crystal & space group & case & method & remark & result & observed \\
\hline
MnRuCo₂Pt₂Ni₂ & P4/mmm & - & MACE-MPA-0 (machine-learned potential) & - & elastic modulus C44 123.1 GPa; ν (Hill average) 0.292; aggregate compressional wave velocity V_P 5.271 km/s; polycrystalline transverse sound velocity 2.856 km/s; Debye temperature (elastic) 402.9 K & - \\
ZrWC₂ & P6̄m2 & - & SevenNet-0 (machine-learned potential) & without LO-TO splitting & highest Γ-point phonon frequency 616 cm^-1 & - \\
stannite-type Cu₂CdSiTe₄ & - & P = 2 GPa & hybrid DFT (HSE06) & - & calculated E_gap 1.28 eV & - \\
Bi2O2Se & I4/mmm & +1.2% biaxial strain in the (110) plane & PET-OMAD-S (machine-learned potential) & - & atomic volume 18.5 Å3/atom & unstrained Bi2O2Se (I4/mmm): volume = 18.49 Å³/atom (diffraction) \\